Task: estimate the MACE-MPA-0 (machine-learned potential) result for MgAu8 (I4/mmm).
Answer: shear modulus (Hill average) 21.16 GPa, Young's modulus (Hill average) 60.03 GPa, elastic constant C11 152.6 GPa, elastic constant C12 100.5 GPa, elastic constant C13 113.8 GPa and elastic constant C33 140.2 GPa

Task: estimate the SevenNet-l3i5 (machine-learned potential) result for Ag2AuIn4 (C2/m) (remark: doubtful: it relaxed to a cell whose proportions differ from the given one's by over 8%).
Answer: shear modulus (Hill average) 9.01 GPa, Young's modulus (Hill average) 25.53 GPa, Poisson's ratio (Hill average) 0.416, longitudinal speed of sound in a polycrystal 2.719 km/s, transverse speed of sound in a polycrystal 1.030 km/s and elastic Debye temperature 120.0 K

Q: What does PET-OMat-S (machine-learned potential) give for MnAl4 (I4/m)?
A: The shear modulus (Hill average) is 53.43 GPa, the Young's modulus (Hill average) is 134.1 GPa, the elastic constant C11 is 169.3 GPa, the elastic constant C12 is 56.72 GPa, the elastic constant C13 is 57.45 GPa and the elastic constant C33 is 140.9 GPa.

Task: estimate the EAM (force field) result for Ti3MoCu3 (R3m).
Answer: shear modulus (Hill average) 31.53 GPa, Young's modulus (Hill average) 86.28 GPa, elastic constant C11 162.3 GPa, elastic constant C12 79.89 GPa, elastic constant C13 75.52 GPa and elastic constant C33 199.4 GPa

Task: estimate the SevenNet-0 (machine-learned potential) result for RuNi3Al4 (P4/mmm).
Answer: shear modulus (Hill average) 41.06 GPa, Young's modulus (Hill average) 114.4 GPa, elastic constant C11 202.0 GPa, elastic constant C12 169.1 GPa, elastic constant C13 160.8 GPa and elastic constant C33 223.4 GPa

Q: What does PET-OMat-S (machine-learned potential) give for Mg2LuAu2Ga2 (R-3m)?
A: The shear modulus (Hill average) is 32.57 GPa, the Young's modulus (Hill average) is 85.04 GPa, the elastic constant C11 is 142.4 GPa, the elastic constant C12 is 66.49 GPa, the elastic constant C13 is 51.30 GPa and the elastic constant C33 is 75.63 GPa.

Task: estimate the PBEsol result for Li2O (Fm-3m).
Answer: shear modulus (Hill average) 71.47 GPa, Young's modulus (Hill average) 166.8 GPa, elastic constant C11 210.2 GPa, elastic constant C12 20.22 GPa and elastic constant C44 59.00 GPa
In the lab, it shows a Young's modulus of 140 GPa (ceramic), a C11 of 216 GPa, a C12 of 21.5 GPa (300 K, inelastic neutron scattering) and a C44 of 67 GPa.

Task: estimate the SevenNet-0 (machine-learned potential) result for MgTi3Ni4 (R-3m).
Answer: shear modulus (Hill average) 25.66 GPa, Young's modulus (Hill average) 72.53 GPa, elastic constant C11 183.0 GPa, elastic constant C12 126.6 GPa, elastic constant C13 121.5 GPa and elastic constant C33 154.9 GPa